Simulation summary

r2SCAN meta-GGA run on half-Heusler ZrNiSn finished: isotropic Poisson ratio (VRH) = 0.246, polycrystalline longitudinal sound velocity = 5.538 km/s, polycrystalline transverse sound velocity = 3.216 km/s, elastic-constant Debye temperature T_D = 397.7 K [experiment: Poisson's ratio 0.249 (half-Heusler, polycrystal, hot-pressed), Debye temperature 398 K (from elastic constants, speeds of sound)]
vdW-DF-C09 run on Ba3SrPo4 [Pm-3m, #221] finished: isotropic Poisson ratio (VRH) = 0.263, polycrystalline longitudinal sound velocity = 2.981 km/s, polycrystalline transverse sound velocity = 1.690 km/s, elastic-constant Debye temperature T_D = 159.8 K
r2SCAN meta-GGA run on cesium palladium hydride (Cs2PdH6) [Fm-3m, #225], fixed Rb2PdH6 cell finished: isotropic Poisson ratio (VRH) = 0.417, polycrystalline longitudinal sound velocity = 2.829 km/s, polycrystalline transverse sound velocity = 1.065 km/s, elastic-constant Debye temperature T_D = 139.3 K
DFT (PBEsol) run on NaCl-type LaS, fixed ThS cell finished: isotropic Poisson ratio (VRH) = 0.330, polycrystalline longitudinal sound velocity = 5.518 km/s, polycrystalline transverse sound velocity = 2.781 km/s, elastic-constant Debye temperature T_D = 328.4 K [experiment: unstrained LaS (NaCl type, Fm-3m): Debye temperature 276 K (calorimetric, from specific heat at helium temperatures)]
DFT (PBEsol) run on Fe-Co-Al compound FeCo3Al2 [P4/mmm, #123] finished: isotropic Poisson ratio (VRH) = 0.269, polycrystalline longitudinal sound velocity = 6.974 km/s, polycrystalline transverse sound velocity = 3.920 km/s, elastic-constant Debye temperature T_D = 580.1 K
DFT (PBEsol) run on titanium bismuth oxide (TiBiO3) [Pm-3m, #221] finished: isotropic Poisson ratio (VRH) = 0.388, polycrystalline longitudinal sound velocity = 5.523 km/s, polycrystalline transverse sound velocity = 2.363 km/s, elastic-constant Debye temperature T_D = 346.8 K
r2SCAN meta-GGA run on fluorite TiO2 [Fm-3m] finished: isotropic Poisson ratio (VRH) = 0.343 [experiment: TiO2 (tetragonal): Poisson's ratio 0.268 (polycrystal, 293 K)]
r2SCAN meta-GGA run on Li-Cu compound LiCu3 [Pm-3m, #221], fixed AuCu3 cell finished: isotropic Poisson ratio (VRH) = 0.290, polycrystalline longitudinal sound velocity = 3.780 km/s, polycrystalline transverse sound velocity = 2.056 km/s, elastic-constant Debye temperature T_D = 288.9 K